DFT results

compound  space group  case  measured  method  remark  cell volume per atom [Å³ per atom]
CdZnO2  Pmc21  +2.25% biaxial strain in the (010) plane  -  PBE+D3(BJ)  -  14.4
monoclinic AlMgSe<sub>2</sub>I  P2/m, No. 10  -  -  TPSS  -  28.1
monoclinic intermetallic W<sub>5</sub>Mo<sub>2</sub>  C2/m, No. 12  -2.4% biaxial strain in the (010) plane  -  EAM (force field)  -  15.4
hexagonal diamond Si  P6<sub>3</sub>/mmc, No. 194  -  Si (Fd-3m): volume = 20.02 Å³/atom (298 K, diffraction)  GGA-PBE  -  20.5
cubic intermetallic MnAu  Pm-3m, No. 221  -  -  DFT-LDA  not the ground state  15.2
monoclinic VTi<sub>3</sub>C<sub>2</sub>N<sub>2</sub>  Cm, No. 8  -2.4% biaxial strain in the (001) plane  -  PW91  -  9.3
trigonal HfSnPtSe<sub>6</sub> (hafnium tin platinum selenide)  P3m1, No. 156  +1% uniaxial strain along [1-100]  -  DFT-LDA  -  22.9
trigonal CaCd<sub>2</sub>As<sub>2</sub> (calcium cadmium arsenide)  P-3m1, No. 164  -  volume = 23.99 Å³/atom (diffraction)  PBE+D3(BJ)  -  23.6
orthorhombic intermetallic NbW<sub>3</sub>  Cmmm, No. 65  -  -  SevenNet-0 (machine-learned potential)  -  16.8
tetragonal Sr<sub>4</sub>MoFe<sub>3</sub>O<sub>12</sub> (strontium molybdenum iron oxide)  P4/mmm, No. 123  -1.5% uniaxial strain along [100]  -  GGA-PBEsol  -  11.4
hexagonal HgO  P3<sub>1</sub>21, No. 152  -  HgO (Imm2): volume = 16.13 Å³/atom (diffraction)  r²SCAN+D3(BJ)  -  16.2
tetragonal YBiAl<sub>2</sub>O<sub>6</sub> (yttrium bismuth aluminum oxide)  I-42m, No. 121  -  -  MACE-MPA-0+D3(BJ) (machine-learned potential)  -  10.6